Computed values

Q: What does DFT (PBE) give for CrAu4 [I4/m] (+1% [100] uniaxial strain)?
A: The net moment is 0.77 μB per atom.

Task: estimate the r2SCAN meta-GGA result for IrNiO4 [Cmmm].
Answer: net moment 0.24 μB per atom

As measured, unstrained CdCr2Se4 (Fd-3m) has a saturation moment per atom of 0.8443 μB (single crystal, 4.5 K, dc saturation magnetization at 60 kOe).
Q: What does DFT (PBE) give for spinel CdCr2Se4 [Fd-3m] (+2% [111] uniaxial strain)?
A: The net moment is 0.86 μB per atom.

Task: estimate the r2SCAN meta-GGA result for Ag2Co2AlGaO6 [Pmm2] (spin-polarized, FM).
Answer: net moment 0.50 μB per atom